Calculated properties

We ran r²SCAN on SiO2 (P6_222) (remark: doubtful: it includes the strain energy of another functional's geometry) and found that its formation energy from the elements is -3.0 eV atom⁻¹. Experimentally, SiO2 (P3221) has a formation enthalpy of -910.6 kJ/mol (298.15 K, CODATA key value). When TaYO4 (P-4m2) is calculated with r²SCAN (remark: doubtful: it includes the strain energy of another functional's geometry), the formation energy from the elements is -3.4 eV atom⁻¹. Experiment gives TaYO4 (M' monoclinic, P2/c) a formation enthalpy of -2067 kJ/mol, or -3.571 eV/atom (powder, 298 K, oxide melt solution calorimetry with literature oxide enthalpies). When AgAu (Pm-3m) is calculated with MS2, the formation energy from the elements is 0.0 eV atom⁻¹. As measured, Ag0.5Au0.5 (alloy, Fm-3m) has a formation enthalpy of -0.95 kcal/mol, or -0.0412 eV/atom (solid solution). When MoTaC2 (P-3m1) is calculated with GGA-PBE, the formation energy from the elements is -0.1 eV atom⁻¹. We ran r²SCAN on Ag3Bi (P-6m2) (remark: doubtful: it includes the strain energy of another functional's geometry) and found that its formation energy from the elements is 0.2 eV atom⁻¹. When NbInPb2O6 (Pmm2) is calculated with r²SCAN+rVV10 (remark: doubtful: it includes the strain energy of another functional's geometry), the formation energy from the elements is -2.0 eV atom⁻¹. When ordered Zr0.2Hf0.8N (I4/m) is calculated with GGA-PBEsol, the formation energy from the elements is -2.0 eV atom⁻¹. We ran GGA-PBE on TiWNb2O8 (Pmmm) (remark: doubtful: it includes the strain energy of another functional's geometry) and found that its formation energy from the elements is -2.4 eV atom⁻¹. We ran GGA-PBE on Fe2Cr4C (Fd-3m) and found that its formation energy from the elements is 0.0 eV atom⁻¹. We ran PET-OMAD-S+D3(BJ) (machine-learned potential) on ordered Ta0.25Nb0.75P (Cc) (ordered Cc structure with 50% unlike-atom pairs) and found that its formation energy from the elements is -1.1 eV atom⁻¹. We ran r²SCAN on ordered K3Ta0.5Nb0.5Se4 (R3) and found that its formation energy from the elements is -1.3 eV atom⁻¹. When PdCuSn8 (C222) is calculated with GGA-PBEsol, the formation energy from the elements is -0.2 eV atom⁻¹.